Task: estimate the MACE-MPA-0 (machine-learned potential) result for inverse Heusler Fe2CoSi [F-43m].
Answer: longitudinal sound velocity v_l (polycrystalline) 6.852 km/s, transverse acoustic velocity v_T in polycrystalline form 3.641 km/s and Debye temperature from elastic constants 543.4 K

Q: What does TASK give for orthorhombic Pb3CdSe4 [Amm2] (at p = 2 GPa)?
A: The median ħω of optical transitions is 3.920 eV.

Q: What does r²SCAN give for TiNbC [R3m]?
A: The formation energy from the elements is -0.7 eV per atom.

Q: What does GGA-PBEsol give for Cs4CdZnGe2 [C2/m] (+3% biaxial strain in the (001) plane, other dimensions held)?
A: The directionally averaged hole effective mass (harmonic mean) is 0.553 m₀, the strain energy is 6.160 meV atom⁻¹ and the mean in-plane normal stress in the tension-positive convention is 0.827 GPa.

Task: estimate the GGA-PBEsol result for orthorhombic ordered NiGe0.5Si0.5 [Pmc2_1] (uniaxially strained by -0.8% along [100]) (remark: doubtful: the k-mesh, or the interpolation on it, may be too coarse).
Answer: density of states within about 0.2 eV of the Fermi energy 0.287 states/eV per atom

Q: What does HSE give for Pb5Sn2S7 [Immm] (on the lattice of Pb5Sn2Se7)?
A: The theoretical band gap is 0.8 eV.

Task: estimate the HSEsol result for monoclinic SrTaH7 [P2_1/m] (at p = 9 GPa).
Answer: theoretical smallest valence-to-conduction band gap at the same k-point 2.037 eV

Q: What does HSE give for cubic Pb2NbIrO6 [Fm-3m] (remark: doubtful)?
A: The directionally averaged hole effective mass (harmonic mean) is 1.641 m₀.

Task: estimate the vdW-DF2 result for trigonal Zr3S4Te2 [P3m1].
Answer: density of states within about 0.2 eV of the Fermi energy 0.257 states/eV per atom

Q: What does MACE-MPA-0 (machine-learned potential) give for tetragonal Sc5Ag4Al [P4/mmm]?
A: The G_VRH is 35.52 GPa, the VRH Young's modulus is 91.17 GPa, the C11 is 99.50 GPa, the C12 is 54.33 GPa, the C13 is 58.14 GPa and the C33 is 90.74 GPa.

Task: estimate the r2SCAN+rVV10 result for hexagonal tungsten ditelluride (WTe2) [P-6m2] ((0001) biaxial strain, ε_∥ = -1.5%, ε_⊥ = 0).
Answer: average nearest-neighbour interatomic distance 2.716 angstrom, minimum first-shell distance around W 2.716 angstrom and longest W–neighbour distance in the first coordination sphere 2.718 angstrom

Task: estimate the MACE-MPA-0 (machine-learned potential) result for tetragonal MgCu2TiSe4 [I-4].
Answer: incompressibility 53 GPa

Task: estimate the PET-OMAD-S (machine-learned potential) result for Ba4Al [I4/m].
Answer: lowest optical phonon frequency at Γ (imaginary shown as negative) 48.39 1/cm

Q: What does r²SCAN give for tetragonal CaFePtSi2 [I-4m2]?
A: The density of states within about 0.2 eV of the Fermi energy is 0.369 states/eV per atom.

Task: estimate the GGA-PBEsol result for monoclinic GeCu2O4 [C2/c] (-0.5% biaxial strain parallel to (110)) (remark: doubtful: it relaxed to a cell whose proportions differ from the given one's by over 8%).
Answer: net spin moment 0.0 μB per atom

Task: estimate the r²SCAN result for rosiaite-type nickel antimonate [P-31m] (at p = 1.5 GPa).
Answer: volume per atom 11 Å³/atom

Task: estimate the MS-B86bl result for trigonal In2Al2NP3 [P3m1].
Answer: volume per atom 21 Å³/atom

Q: What does r2SCAN+D3(BJ) give for monoclinic H2CdF4 [C2/m] (remark: doubtful)?
A: The formation energy from the elements is -2.0 eV per atom.

Q: What does HSE give for rhombohedral Pb4SnSe2Te3 [R3m]?
A: The volume per atom is 32 Å³/atom.

Task: estimate the vdW-DF3-opt2 result for tetragonal Ta2NbMo3 [P4/mmm].
Answer: density of states within about 0.4 eV of the Fermi energy 0.755 states/eV per atom

Task: estimate the GGA-PBEsol result for tetragonal ordered GeZnS0.5Te1.5 [P4/mmm].
Answer: formation energy from the elements -0.2 eV per atom

Task: estimate the HSE result for monoclinic Ge2SnTe4 [C2/m] (-2.4% biaxial strain parallel to (001)).
Answer: density of states within about 0.2 eV of the Fermi energy 0.324 states/eV per atom

When CdTiO3 (Pna21) is measured, the volume is 11.03 Å³/atom (diffraction).
Q: What does DFT-LDA give for orthorhombic cadmium titanate (CdTiO3) [Pmc2_1]?
A: The volume per atom is 11 Å³/atom.

Experiment gives C40H24S2 (P-1) an optical gap of 1.81 eV (film, UV-vis absorption onset).
Task: estimate the MN12-SX result for triclinic C40H24S2 [P-1] (at p = 3 GPa).
Answer: theoretical smallest valence-to-conduction band gap at the same k-point 0.952 eV